{"compound": "orthorhombic Mg2LiNaF6", "space_group": "Amm2", "system": "(100) in-plane biaxial strain of -1%", "method": "WC", "calculated band-gap energy [eV]": 7.24}
{"compound": "tetragonal TeMoO6", "space_group": "P4mm", "method": "HSE06@PBE", "calculated band-gap energy [eV]": 1.94}
{"compound": "orthorhombic lead scandium tantalate", "space_group": "Pmm2", "method": "HSE06", "calculated band-gap energy [eV]": 3.54}
{"compound": "hexagonal Co3ScB2", "space_group": "P6/mmm", "system": "(11-20) in-plane biaxial strain of -0.75%", "method": "PBE", "calculated band-gap energy [eV]": 0.00}
{"compound": "cubic AuCa2N", "space_group": "Fm-3m", "system": "at 7.5 GPa", "method": "HSE06@PBE", "calculated band-gap energy [eV]": 0.92}
{"compound": "PbCdO2", "space_group": "Cm", "system": "on the lattice of SnCdO2", "method": "HSE06@PBE", "calculated band-gap energy [eV]": 1.97}
{"compound": "tetragonal ordered InSb0.5As0.5", "space_group": "P-4m2", "system": "keeping the Ga2SbAs lattice", "measured": "InSb0.5As0.5 (alloy, zinc blende, F-43m): band gap = 0.11 eV (film, 5 K, magneto-infrared transmission)", "method": "r2SCAN0", "calculated band-gap energy [eV]": 1.67}
{"compound": "monoclinic NbGaS2Se2", "space_group": "Pm", "method": "PBE+D3(BJ)", "calculated band-gap energy [eV]": 0.00}